- monoclinic HfTa5W6 in C2/m, neutral N_i center, periodic cell with 24 atoms: HSE06 DOS near E_F (about ±0.4 eV) 0.588 states/eV per atom
- tetragonal chromium oxytrifluoride (CrOF3) in P41, neutral V_F center (site 2 of 3), periodic cell with 40 atoms: LDA total spin magnetic moment of the cell 9 μB, max. atomic spin moment m_s 1.946 μB
- Ag2CuTaTe4 in P-42m: LDA average volume per atom 27.6 Å^3/atom
- orthorhombic CdS2Sn2Te in Cmcm: PBEsol DOS near E_F (about ±0.4 eV) 0.148 states/eV per atom
- rhombohedral CoF6Li2Mg in R3, Na_Li center (6-fold site), 1 in every 8 substituted: MS0 (remark: doubtful: it includes the strain energy of another functional's geometry) substitution energy 0.58 eV
- tetragonal Al3Ni2Rh in P4/mmm: PBEsol lowest optical-branch frequency at the BZ center (negative for an imaginary mode) 129.5 cm-1
- Au2NiZn3, (101)-oriented slab, roughly 9 angstroms thick, using the ordered phase's crystallographic axes, outermost gold atoms replaced by platinum: HSE06 (remark: doubtful) work function Φ 4.57 eV
- Rh7Ni in Fm-3m: LDA DOS near E_F (about ±0.4 eV) 1.559 states/eV per atom
- scheelite-type scandium orthovanadate (001) surface, 13.2 Å slab: HSE06 calculated band-gap energy 4.10 eV [experiment: bulk ScVO4 (I41/amd): optical gap = 3.49 eV (77 K, lowest band of the luminescence excitation spectrum)]
- monoclinic CoRh2Se6 (110) surface in C2/m, 14.3 Å slab: PBEsol DOS near E_F (about ±0.2 eV) 0.500 states/eV per atom
- orthorhombic B3NP2 in Cmcm: rev-vdW-DF2 (remark: doubtful: the cell and its end members may not have kept one structure) mixing enthalpy with respect to P63/mmc BN and P63/mmc BP 131.8 meV per atom
- rhombohedral NSnTi2 (11-20) surface in R3m, 7.7 Å slab: PET-MAD-S 1.6 (machine-learned potential) surface energy σ 1.78 J/m2
- cubic cesium hexachloroselenate(IV) (Cs2SeCl6) in Fm-3m, (110) facet, 14.5 Å slab: PBEsol valence band maximum below the vacuum level 6.79 eV
- tetragonal AgAuGa2Se4 in I-4, Na_Ag center, 1 in every 5 substituted: r2SCAN substitution energy -1.76 eV
- orthorhombic In3ScZr2 (010) surface in Cmmm, 13.3 Å slab: PBEsol surface energy σ 1.47 J/m2
- tetragonal Al8In in I4/mmm: PBEsol calculated band-gap energy 0.00 eV
- orthorhombic Au5Cr3 in Cmmm, Mo_Cr center (next to 8 Au and 4 Cr), 1 in every 12 substituted: r2SCAN (remark: not the ground state; doubtful) DOS near E_F (about ±0.4 eV) 0.533 states/eV per atom, spin polarization near E_F 35.89 %, total spin magnetic moment of the cell 44.38 μB, max. atomic spin moment m_s 3.965 μB
- CrB2 in P63/mmc, neutral B vacancy (site 3 of 3), 48-atom cell: r2SCAN (remark: doubtful) mean outward relaxation of the nearest neighbours around the defect 0.077 angstrom, maximum host-atom displacement 0.103 angstrom
- rhombohedral ordered SnGe1.5Si0.5N4 in R3m, neutral V_Sn center (6-fold site), relative to the pure elements, supercell of 28 atoms: vdW-DF2 (remark: doubtful: it includes the strain energy of another functional's geometry) E_form 3.24 eV
- monoclinic CoGa3Hf3 (100) surface in C2/m, 9.3 Å slab: PBEsol calculated band-gap energy 0.00 eV
- ZrTi5C6 in P4/mmm, neutral Ti vacancy (site 2 of 3), 48-atom cell: PBEsol DOS near E_F (about ±0.4 eV) 0.215 states/eV per atom
- Sc6AgTe2 in P-62m: rMS-RPBEl DOS near E_F (about ±0.2 eV) 1.030 states/eV per atom
- FeGeRh2, (100)-oriented slab, roughly 8 angstroms thick, using the ordered phase's crystallographic axes, outermost iron atoms replaced by ruthenium: HSE12 (remark: doubtful) work function Φ 4.63 eV
- monoclinic niobium(V) oxytriiodide (NbOI3) in C2, Zr_Nb center, 1 in every 6 substituted: r2SCAN calculated largest eigenvalue gap in the neighborhood of the Fermi level 0.901 eV, calculated occupied-unoccupied gap 0.000 eV